DFT results

crystal  space group  system  theory  remark  result  measured
pyrite-type RuS2  -  -  LDA  -  Voigt–Reuss–Hill shear modulus 137.5 GPa; E_Hill 336.9 GPa; elastic stiffness constant C11 464.2 GPa; elastic stiffness constant C12 74.48 GPa; elastic stiffness constant C44 108.5 GPa  -
Na4H3F  Pm-3m  +1% uniaxial strain along [110], other dimensions held  GGA-PBEsol  -  average nearest-neighbour interatomic distance 2.373 Å; shortest H–neighbor distance in the first coordination shell 2.373 Å; longest H bond length in the first coordination shell 2.385 Å  -
Cd2SeTe  P3m1, trigonal  -1% strain applied along the [1-100] axis  GGA-PBEsol  -  lattice parameter a 4.406 Å; c 7.272 Å; mass per unit volume 5.818 g/cm3; average nearest-neighbour interatomic distance 2.671 Å; shortest Te–neighbor distance in the first coordination shell 2.760 Å; longest Te bond length in the first coordination shell 2.804 Å  -
rock-salt BaS  -  -  PET-MAD-S 1.6 (machine-learned potential)  -  atomic volume 33 Å3/atom  volume 32.58 Å³/atom (diffraction)
Nb2CGe MAX phase  P63/mmc, hexagonal  -  r²SCAN  -  atomic volume 14 Å3/atom  -
GaNbC2  P63mc, hexagonal  -  GGA-PBEsol  -  atomic volume 13 Å3/atom  -
W2TeO9  Cmmm, orthorhombic  shear strain of +1.5% between the [100] and [001] directions  GGA-PBE  doubtful  directional harmonic mean hole mass ⟨1/mh*⟩⁻¹ 1.722 mₑ  -
Hf2ZrGe3N8  P1, triclinic  at the lattice parameters of Hf2ZrSi3N8  r²SCAN+D3(BJ)-ATM  -  calculated bandgap 2.8 eV  -
InGa2AlO6  R3, rhombohedral  +2.4% biaxial strain in (0001), no Poisson relaxation  GGA-PBEsol  -  effective mass of electrons 0.22 mₑ  -
Ta2O5  Pmmn, orthorhombic  +1% biaxial strain in (100), no Poisson relaxation  GGA-PBE  -  effective mass of electrons 0.48 mₑ  -
GeSiCSn  Cm  -1.5% biaxial strain in the (001) plane  LDA  -  atomic volume 17 Å3/atom  -
WAs2O7  P21/c, monoclinic  -  GGA-PBEsol  -  effective mass of electrons 1.11 mₑ  -